## ordered Ga0.5Al0.5N(11-20) surface [P3m1], d_slab = 6.3 Å
PBE results
surface energy per unit area: 1.88 J/m2

## Mg1 Se3 Te3 Zn5 [P3m1], Se_i^{×}, 36-atom simulation cell, with respect to the elemental phases
PBE+D3 results
remark: doubtful: it includes the strain energy of another functional's geometry
formation enthalpy: 0.95 eV

## GaTeCl [Pnnm]
PBE+D3(BJ) results
mean atomic volume: 28.5 Å^3/atom
expt.: volume = 28.80 Å³/atom (diffraction)

## Mg3ZnSi4N8 [P1]
PBEsol results
mean Zn–neighbor distance (4 nearest neighbors): 2.054 Å

## Cu3Ni5 [I4/mmm], Mn substituting for Cu (next to 4 Cu and 8 Ni), 16.7% Mn
PBE results
lattice parameter a: 5.056 Å
c lattice constant: 7.090 Å
doped-site bond distance d_avg, averaged over the 12 nearest neighbours: 2.519 Å
volumetric strain based on volume per atom: 0.804 %

## Rb2AgSbCl6 [Fm-3m]
PBEsol results
mean atomic volume: 29.0 Å^3/atom

## ordered SnSe1.5S0.5, atomically thin sheet
LDA results
mean 2D Young's modulus: 65.16 N/m

## ordered In0.5Ga0.25Al0.25Sb [R3m], V_Al^{×}, 32-atom simulation cell, with respect to the elemental phases
PBEsol results
formation enthalpy: 1.96 eV